NaRuF6 in F-43m | r²SCAN | largest local moment 1.62 μB | magnetization 0.00 T | ferromagnetic stabilization energy relative to the lowest competing magnetic order -4.6 meV per magnetic atom
Mn5VN4 in Cmmm | r²SCAN | largest local moment 3.34 μB | magnetization 0.19 T | magnitude of the spin polarization at the Fermi level 30 %
K2Mn2O3(SeO3)2 in R3m | r²SCAN+U | largest local moment 2.60 μB | magnetization 0.00 T | ferromagnetic stabilization energy relative to the lowest competing magnetic order -62 meV per magnetic atom
Zr2Mn4BeN2 in Ama2 | r²SCAN+rVV10 | largest local moment 3.67 μB | magnetization 0.04 T | magnitude of the spin polarization at the Fermi level 2 % | ferromagnetic stabilization energy relative to the lowest competing magnetic order -210 meV per magnetic atom
Gd2CO in I41/amd | GGA-PBE | largest local moment 6.86 μB | magnetization 2.54 T | magnitude of the spin polarization at the Fermi level 50 % | ferromagnetic stabilization energy relative to the lowest competing magnetic order 1 meV per magnetic atom
MnV5O6 in Pmm2 | r²SCAN+U | largest local moment 4.15 μB | magnetization 0.00 T | ferromagnetic stabilization energy relative to the lowest competing magnetic order -275 meV per magnetic atom
LiMnO2 in P21/c | r²SCAN+U | largest local moment 3.37 μB | magnetization 0.00 T | ferromagnetic stabilization energy relative to the lowest competing magnetic order -19.4 meV per magnetic atom; vs measured: LiMnO2 (Pmmn): ordered moment 3.69 μB (for Mn, 11 K, neutron powder diffraction)
YCr3(BO3)3 in R32 | GGA-PBE | largest local moment 2.80 μB | magnetization 0.00 T | ferromagnetic stabilization energy relative to the lowest competing magnetic order -147 meV per magnetic atom
RbCoO2 in Cmce | r²SCAN+rVV10 | largest local moment 2.58 μB | magnetization 0.00 T | ferromagnetic stabilization energy relative to the lowest competing magnetic order -192 meV per magnetic atom
CoTcO3 in Fddd | r²SCAN+U | largest local moment 2.55 μB | magnetization 0.00 T | ferromagnetic stabilization energy relative to the lowest competing magnetic order -166 meV per magnetic atom
SrN2 in I4/mmm | r²SCAN | largest local moment 0.27 μB | magnetization 0.00 T | ferromagnetic stabilization energy relative to the lowest competing magnetic order -65 meV per magnetic atom
perovskite NdMnO3 | r²SCAN (remark: 4f moments left out) | largest local moment 3.39 μB | magnetization 0.79 T | magnitude of the spin polarization at the Fermi level 100 % | ferromagnetic stabilization energy relative to the lowest competing magnetic order 12 meV per magnetic atom; vs measured: ordered moment 4.1 μB (orthorhombic perovskite, for Mn, 2 K, A-type antiferromagnetic Mn order, neutron powder diffraction)